Within r²SCAN, SmZn$_2$Al$_2$ (No. 139) is found to have a volume of 18.6 Å³/atom.
TlCuO$_2$ (No. 63) was studied in r²SCAN, where its bulk modulus equals 34 GPa.
KLaTcO$_4$ (No. 12) was studied in r²SCAN, where its density equals 5.71 g/cm³, its energy above competing phases equals -56 meV/atom and its cohesive energy equals 5.71 eV/atom.
Within r²SCAN, Sm$_2$Tc$_2$O$_7$ (No. 227) (remark: 4f moments left out) is found to have a largest atomic moment of 1.71 μB, a magnetisation of 0.00 T and a lead of parallel spins over the best other order of -58 meV per magnetic atom.
Within HSE, Ba$_2$BeBiN (No. 84) is found to have a calculated band gap of 0.41 eV.
Li$_2$Pt (No. 191) was studied in the RPA on formation and cohesion (on PBEsol's orbitals), where its formation energy by the RPA equals -0.51 eV per atom.
Within HSEsol, K2AgTaS4 (Fddd) is found to have a calculated least direct gap of 3.40 eV, a calculated band gap with spin-orbit coupling of 3.38 eV, a density of 3.75 g/cm³ and an energy above competing phases of -2 meV/atom.
SrNiO$_2$ (No. 63) was studied in HSE, where its calculated least direct gap equals 3.12 eV and its density equals 5.37 g/cm³.
Li$_2$CoS$_2$ (No. 137) was studied in r2SCAN+rVV10, where its largest atomic moment equals 2.32 μB, its magnetisation equals 0.00 T and its lead of parallel spins over the best other order equals -73 meV per magnetic atom.
Within r²SCAN, PbBiO$_2$I (lead bismuth oxyiodide) (No. 11) is found to have a density of 7.65 g/cm³, an energy above competing phases of 31 meV/atom and a cohesive energy of 3.60 eV/atom.
Within r²SCAN, CaCuO(BO$_3$) (No. 51) is found to have an energy of formation of -2.01 eV/atom.
Within r²SCAN, KNi$_2$Sb$_2$ (No. 12) is found to have a density of 5.59 g/cm³, an energy above competing phases of 49 meV/atom, a cohesive energy of 3.33 eV/atom and a states at Fermi level of 0.46 per eV per atom.
When RbPrTe4 (P4/nbm) is measured, the volume is 36.39 Å³/atom (diffraction). RbPrTe$_4$ (No. 125) was studied in GGA-PBE, where its volume equals 38.1 Å³/atom.
Within r²SCAN, NaAlSi$_3$O$_8$ (No. 81) is found to have a net moment of 0.00 μB/atom.
Within r²SCAN, NaLiBa$_2$H$_6$ (No. 123) is found to have a volume of 14.0 Å³/atom.
PdMoF$_6$ (No. 148) (element: Li) was studied in r2SCAN+U, where its calculated band gap once filled with Li equals 1.60 eV.
Within r2SCAN+rVV10, CsCuZrTe$_3$ (No. 63) is found to have an energy of formation of -0.98 eV/atom.
Within r²SCAN, K$_8$Pb (No. 148) is found to have a density of 1.48 g/cm³, an energy above competing phases of 30 meV/atom, a cohesive energy of 1.12 eV/atom and a states at Fermi level of 0.56 per eV per atom.
NaSr$_2$NI$_2$ (No. 164) was studied in r²SCAN, where its density equals 4.52 g/cm³ and its cohesive energy equals 3.32 eV/atom.
RbMnO$_2$ (No. 12) was studied in r2SCAN+rVV10, where its energy of formation equals -1.92 eV/atom.
GdRh$_2$GeSi (No. 107) was studied in r²SCAN, where its volume equals 17.0 Å³/atom.
Within GGA-PBEsol, MoBe$_{22}$ (No. 227) (compare: mixture) is found to have a volume in PBEsol of 8.31 Å³ per atom and a formation energy in PBEsol of -0.046 eV per atom.
Within r²SCAN, TiVBe3 (P4/mmm) is found to have a density of 3.83 g/cm³, an energy above competing phases of 133 meV/atom, a cohesive energy of 4.24 eV/atom and a states at Fermi level of 0.32 per eV per atom.
As measured, UPd2Si2 (I4/mmm) has a volume of 17.67 Å³/atom (diffraction). Within GGA-PBE, tetragonal UPd2Si2 (I4/mmm) is found to have a volume of 17.0 Å³/atom.
BaAlBO4 (P63) was studied in r²SCAN, where its electronic permittivity by r2SCAN equals 3.01.
NaPbBiTe$_3$ (No. 8) was studied in r2SCAN with spin-orbit coupling, where its valley splitting of the valence edge in r2SCAN equals 0.000 meV.
Within r²SCAN, Ba2Ni3O5 (I-4m2) is found to have a largest altermagnetic splitting of 0.29 eV, a mean altermagnetic splitting of 0.045 eV and a lead of the best altermagnetic order over the best other of 70.3 meV per magnetic atom.
Within r2SCAN+rVV10, BaNiC2 (I-4m2) is found to have an energy of formation of -0.07 eV/atom.
TiNBr (Pca21) was studied in r2SCAN+rVV10, where its energy of formation equals -1.48 eV/atom.
Li$_2$Co$_2$(PO$_4$)(P$_2$O$_7$) (No. 8) was studied in r2SCAN+U, where its net moment equals 0.00 μB/atom.
Within r2SCAN+U, Fe2MoO5(OH) (P1) is found to have a volume of 12.2 Å³/atom.
CsAsTeO$_6$ (No. 74) was studied in r²SCAN, where its density equals 5.96 g/cm³, its energy above competing phases equals 33 meV/atom and its cohesive energy equals 3.91 eV/atom.